Simulation summary

Crystal; Symmetry; Functional; N(E) within ~0.4 eV of EF [states/eV per atom]; Maximum spin magnetic moment on a single atom [μ_B]; expt.
CuMnSb; I-4m2; r2SCAN; 0.191; 4.156; CuMnSb (cubic half-Heusler, F-43m): ordered moment 3.9 μB (for Mn)